When perovskite neodymium scandium oxide is calculated with optB88-vdW, the isotropic shear modulus is 84.8 GPa, the isotropic Young's modulus is 218 GPa, the isotropic Poisson's ratio is 0.283, the elastic constant C11 is 276 GPa, the elastic constant C12 is 111 GPa and the elastic constant C13 is 126 GPa.

Experiment gives Ni31Si12 (P321) a Young's modulus of 177 GPa (average for polycrystalline thin film). We ran r2SCAN+D3 on trigonal nickel silicide (Ni₃₁Si₁₂) (P321) and found that its isotropic shear modulus is 79.9 GPa, its isotropic Young's modulus is 215 GPa, its isotropic Poisson's ratio is 0.346, its elastic constant C11 is 356 GPa, its elastic constant C12 is 189 GPa and its elastic constant C13 is 164 GPa.

We ran DFT (r2SCAN) on orthorhombic PbFeO(BO₃) (Pnma) and found that its isotropic shear modulus is 35.9 GPa, its isotropic Young's modulus is 91.7 GPa, its isotropic Poisson's ratio is 0.277, its elastic constant C11 is 61.2 GPa, its elastic constant C12 is 38.3 GPa and its elastic constant C33 is 118 GPa.

In experiments on WC (P-6m2), the shear modulus is 270 GPa (ceramic, typical value), the Young's modulus is 696 GPa (simple hexagonal), the Poisson's ratio is 0.21 (ceramic), the C11 is 720 GPa (single crystal), the C12 is 254 GPa (single crystal) and the C13 is 267 GPa (single crystal). When hexagonal tungsten monocarbide (P-6m2) is calculated with revTPSS, the isotropic shear modulus is 298 GPa, the isotropic Young's modulus is 719 GPa, the isotropic Poisson's ratio is 0.205, the elastic constant C11 is 735 GPa, the elastic constant C12 is 244 GPa and the elastic constant C13 is 183 GPa.

Experiment gives AlO(OH) (Pmn21) a shear modulus of 145.2 GPa (single crystal, Brillouin scattering). We ran MS2 on δ-aluminium oxide hydroxide (Pmn2₁) and found that its isotropic shear modulus is 136 GPa, its isotropic Young's modulus is 322 GPa, its isotropic Poisson's ratio is 0.181, its elastic constant C11 is 428 GPa, its elastic constant C12 is 75.6 GPa and its elastic constant C13 is 109 GPa.

In the lab, ZrO2 (P21/c) shows a shear modulus of 96.3 GPa (monoclinic, polycrystal, 298 K), a Young's modulus of 245 GPa (monoclinic) and a Poisson's ratio of 0.3 (monoclinic, ceramic). When monoclinic ZrO2 (P21/c) is calculated with rVV10, the isotropic shear modulus is 83.7 GPa, the isotropic Young's modulus is 218 GPa, the isotropic Poisson's ratio is 0.301, the elastic constant C11 is 302 GPa, the elastic constant C12 is 163 GPa and the elastic constant C13 is 89.8 GPa.

When CsMnBr3 (P63/mmc) is calculated with vdW-DF2, the isotropic shear modulus is 6.12 GPa, the isotropic Young's modulus is 16.2 GPa, the isotropic Poisson's ratio is 0.327, the elastic constant C11 is 27.6 GPa, the elastic constant C12 is 11.0 GPa and the elastic constant C13 is 6.8 GPa.

As measured, ZrCoSb (F-43m) has a Young's modulus of 201 GPa. We ran DFT (PBEsol) on half-Heusler ZrCoSb and found that its isotropic shear modulus is 85.5 GPa, its isotropic Young's modulus is 216 GPa, its isotropic Poisson's ratio is 0.261, its elastic constant C11 is 294 GPa, its elastic constant C12 is 77.9 GPa and its elastic constant C13 is 77.9 GPa.